DFT results

At the WC level, tetragonal ZnInGaTe$_{4}$ (I$\bar{4}$, #82) shows a computed energy band gap of 0.80 eV.

According to PBEsol, the rhombohedral Ga$_{2}$NAs (11$\bar{2}$0) surface (R3m, #160) (7.1 Å film) has a mean nearest-neighbour (NN) spacing of 2.044 Å, a z$_{max}$ − z$_{min}$ of the slab's atomic positions of 6.630 Å and a smallest interatomic separation of 1.887 Å.

According to PBE, cubic Y$_{3}$AlN$_{4}$ (P$\bar{4}$3m, #215) (remark: doubtful: it includes the strain energy of another functional's geometry) has a ΔH$_{f}$ of -1.31 eV atom⁻¹.

At the r2SCANh level, monoclinic Hf$_{2}$SnGeO$_{8}$ (Pm, #6) (remark: doubtful: it includes the strain energy of another functional's geometry) shows an energy relative to the composition-weighted average of HfSnO$_{4}$ and HfGeO$_{4}$ in their P21/m forms of 48.84 meV per atom.

At the PBE level, Mg4Si3GeN8 (P1) shows a mean nearest-neighbour (NN) distance of silicon for a coordination number of 4 of 1.771 Å.

At the optB86b-vdW level, a 2D sheet of 3R-moly disulfide (2 layers) (remark: doubtful) shows a conduction band minimum below the vacuum level of 4.39 eV. In the lab, MoS2 (P63/mmc) shows an electron affinity of 4 eV.

At the PBE+D3 level, a sheet of γ-InSe (R3m) (1 layer) shows a cleaving energy of 0.29 J m-2.

According to optB88-vdW, tin at the aluminum position (site 2 of 6) in orthorhombic Ru$_{4}$IrCu$_{3}$Al$_{6}$ (Amm2, #38) (16.7% Sn) has a N(E) within ~0.4 eV of E$_{F}$ of 0.529 states/eV per atom.

At the r2SCAN level, a 2D sheet of hafnium(IV) sulfide (HfS$_{2}$) shows a conduction band minimum below the vacuum level of 5.03 eV.

At the r2SCAN level, a neutral gold monovacancy in L12-ordered Au$_{3}$Ag (32-atom cell, Ag-rich) shows a formation energy of 0.55 eV.

According to PET-OMat-S (machine-learned potential), a neutral S-on-Se antisite in Cd2SSe (R-3m) (28-atom cell, from the pure elements) has a formation energy of -0.07 eV.

At the PBEsol level, trigonal NiAg$_{3}$Al$_{6}$ (P$\bar{3}$m1, #164) shows a ΔH$_{f}$ of -0.14 eV atom⁻¹.

At the r2SCAN level, ZrMn$_{2}$ Laves phase shows a N(E) within ~0.4 eV of E$_{F}$ of 0.875 states/eV per atom, a spin polarisation in the vicinity of the Fermi level of 15.67 % and a highest spin magnetic moment among all atomic sites of 2.253 Bohr magnetons.

According to r2SCAN, aluminum at the silicon position in cubic Co$_{3}$NiSi$_{8}$ (Pm$\bar{3}$m, #221) (1 in 16) has a N(E) within ~0.4 eV of E$_{F}$ of 0.288 states/eV per atom.

At the SCAN level, the monoclinic Ga$_{2}$Al$_{3}$P$_{2}$As$_{3}$ (0 1 0) surface (Cm, #8) (5.9 Å film) shows an E$_{vac}$ − E$_{VBM}$ of 5.60 eV.

At the r2SCAN level, SrHfP2 (R-3m) shows a N(E) within ~0.4 eV of E$_{F}$ of 0.114 states/eV per atom.

According to PBEsol, monoclinic RbNaH$_{2}$O$_{2}$ (Pm, #6) has a lattice parameter a of 4.211 Å, a length of lattice vector b of 4.019 Å and a lattice parameter c of 5.902 Å.

At the PBE level, the (11-20) surface of TiMoN2 (P-6m2) (8.5 Å film) shows a N(E) within ~0.2 eV of E$_{F}$ of 0.511 states/eV per atom.

At the LDA level, phosphorus at the selenium position (next to 2 Mo and 1 W) in a sheet of W$_{2}$MoS$_{4}$Se$_{2}$ (1 in 6) (remark: doubtful) shows a WF of 6.08 eV.

At the LDA level, monoclinic Na$_{8}$Tl$_{2}$ClF$_{7}$Br$_{2}$ (Pm, #6) shows a computed energy band gap of 0.59 eV.

At the r2SCAN level, H substituting for O (next to 3 Mg and 1 Zn) in MgZn2O3 (P3m1) (1 in 12) shows a computed width of the largest electronic gap close to E$_{F}$ of 1.999 eV and a computed energy gap between occupied and unoccupied states of 0.000 eV. In the lab, MgZn2O3 (alloy, P63mc) shows a band gap of 3.99 eV (film, optical transmission).

At the HSE06 level, RuSbAs (Pmn21) (under -1% of biaxial strain in the (010) plane (on the ordered crystal's own axes)) shows a computed width of the largest electronic gap close to E$_{F}$ of 0.759 eV and a computed energy gap between occupied and unoccupied states of 0.759 eV.

According to PBE+D3(BJ), a neutral S vacancy (site 2 of 4) in Ta2WMoS8 (Pmm2) (24-atom cell) has a mean outward displacement of first-shell atoms from the defect site of 0.143 Å and a maximum host-atom displacement Δr$_{max}$ of 0.301 Å.

According to LDA, monoclinic VSnS$_{4}$ (P2/m, #10) has a N(E) within ~0.2 eV of E$_{F}$ of 0.472 states/eV per atom, a spin polarisation in the vicinity of the Fermi level of 39.26 % and a highest spin magnetic moment among all atomic sites of 0.626 Bohr magnetons.